crystal & space group & system & method & remark & result & expt. \\
\hline
Cs2NaMnH6 & P-3m1, no. 164 & - & HSE06 & doubtful & computed largest Eg near the Fermi energy 2.197 eV & - \\
W2Se3Te & P2/m & - & DSH & - & computed largest Eg near the Fermi energy 1.373 eV; computed E_LUMO − E_HOMO 1.373 eV & - \\
perovskite gadolinium chromite & - & F replacing O (F_O) (4-fold site), 1-in-24 replacement & PBEsol & not the ground state & computed largest Eg near the Fermi energy 0.453 eV; computed E_LUMO − E_HOMO 0.000 eV & GdCrO3 (Pnma): optical gap = 3.21 eV (from a Tauc plot for a direct gap, at an unstated temperature, by diffuse reflectance, on a powder) \\
NaCd2InS4 & I-42m, no. 121 & neutral Na-on-In antisite (Na_In), 32-site supercell & PBEsol & doubtful: the moment doesn't fit the electron count, so bands are partly filled on this k-mesh & computed largest Eg near the Fermi energy 1.497 eV; computed E_LUMO − E_HOMO 0.000 eV & - \\
Rb3LaCl6 & R-3 & Hf substituting for La, 1 in 4 & PBEsol & - & computed largest Eg near the Fermi energy 4.607 eV; computed E_LUMO − E_HOMO 0.253 eV & - \\
alpha-strontium uranate & - & - & HSE06 & - & computed largest Eg near the Fermi energy 3.618 eV; computed E_LUMO − E_HOMO 3.618 eV & - \\
rock-salt lead(II) selenide & - & Si replacing Pb (Si_Pb), x_Si = 25% & LDA & - & computed largest Eg near the Fermi energy 0.407 eV; computed E_LUMO − E_HOMO 0.407 eV & undoped PbSe (halite, Fm-3m): band gap = 0.26 eV (298 K) \\
strontium phosphide & P-3m1, no. 164 & neutral H interstitial (H_i), 30-site supercell & HSE06 & - & computed largest Eg near the Fermi energy 1.247 eV; computed E_LUMO − E_HOMO 0.000 eV & - \\
Ag2Al2S3Se & C2, no. 5 & - & DSH & - & computed largest Eg near the Fermi energy 3.594 eV; computed E_LUMO − E_HOMO 3.594 eV & - \\
silicon diselenide & P21/c, no. 14 & Ru replacing Si (Ru_Si) (site 2 of 2), 1-in-8 replacement & LDA & - & computed largest Eg near the Fermi energy 0.428 eV; computed E_LUMO − E_HOMO 0.135 eV & undoped SiSe2 (phase not stated): band gap = 2.4 eV \\
Cd5HgS3Se3 & Cm & - & HSE06 & - & computed largest Eg near the Fermi energy 1.421 eV; computed E_LUMO − E_HOMO 1.421 eV & - \\
MgZn3S2Te2 & P3m1, no. 156 & neutral Te monovacancy (V_Te) (site 2 of 4), 48-site supercell & DD-RSH-CAM & - & computed largest Eg near the Fermi energy 1.434 eV; computed E_LUMO − E_HOMO 1.434 eV & - \\
Mg2Cd5S5Se2 & Cm, no. 8 & - & HSE06 & - & computed largest Eg near the Fermi energy 2.249 eV; computed E_LUMO − E_HOMO 2.249 eV & - \\
skippenite (Bi2Se2Te) & - & - & HSE06 & - & computed largest Eg near the Fermi energy 1.225 eV; computed E_LUMO − E_HOMO 1.225 eV & Bi2Se2Te (alloy, R-3m): band gap = 0.25 eV (ARPES at 10-80 K) \\
CdGa2Se2Te2 & C2 & Bi substituting for Te, 1 in 10 & HSE06 & - & computed largest Eg near the Fermi energy 0.838 eV; computed E_LUMO − E_HOMO 0.838 eV; total spin magnetic moment of the cell 1 μ_B; largest local spin magnetic moment μ_spin 0.298 μ_B & - \\
Ga3BNP3 & Amm2, no. 38 & - & HSE06 & - & computed largest Eg near the Fermi energy 0.531 eV; computed E_LUMO − E_HOMO 0.531 eV & - \\
wolframite-type GaTaO4 & P2/c & Bi substituting for Ta, 1 in 8 & mBEEF & - & computed largest Eg near the Fermi energy 2.550 eV; computed E_LUMO − E_HOMO 2.550 eV & undoped GaTaO4 (P2/c): band gap = 4.61 eV (powder, diffuse reflectance) \\
α-quartz silicon dioxide & P3221, no. 154 & Se replacing O (Se_O), 1-in-18 replacement & TASK & - & computed largest Eg near the Fermi energy 6.771 eV; computed E_LUMO − E_HOMO 6.771 eV & undoped SiO2 (quartz, P3121): band gap = 9.0 eV (approximate) \\
Ga3Al3PAs5 & Pmm2 & Zn substituting for Ga (next to 3 As and 1 P), 1 in 6 & HSE06 & - & computed largest Eg near the Fermi energy 1.632 eV; computed E_LUMO − E_HOMO 0.000 eV & - \\
MgCd3SeTe3 & R3m & - & evGW@r2SCAN & - & computed largest Eg near the Fermi energy 1.882 eV; computed E_LUMO − E_HOMO 1.882 eV & - \\
Ga5PAs2Sb2 & I-4m2 & - & HLE16 & - & computed largest Eg near the Fermi energy 0.375 eV; computed E_LUMO − E_HOMO 0.375 eV & - \\
MgZn2O3 & C2221, no. 20 & Ca replacing Mg (Ca_Mg), 1-in-8 replacement & LDA & - & computed largest Eg near the Fermi energy 1.418 eV; computed E_LUMO − E_HOMO 1.418 eV & MgZn2O3 (alloy, P63mc): band gap = 3.99 eV (film, optical transmission) \\
magnesium molybdate & Cmcm, no. 63 & neutral Mo monovacancy (V_Mo), 36-site supercell & r2SCAN-L & - & computed largest Eg near the Fermi energy 1.296 eV; computed E_LUMO − E_HOMO 1.296 eV & MgMoO4 (C2/m): optical gap = 4.97 eV (the energy at which the edge's Urbach tails converge, from 100 to 500 K, by optical absorption, on a single crystal) \\
zirconium titanate & P2/c, no. 13 & Hf replacing Zr (Hf_Zr), 1-in-4 replacement & HSEsol & - & computed largest Eg near the Fermi energy 4.678 eV; computed E_LUMO − E_HOMO 4.678 eV & undoped ZrTiO4 (alloy, Pbcn): band gap = 3.65 eV (diffuse reflectance at room temperature) \\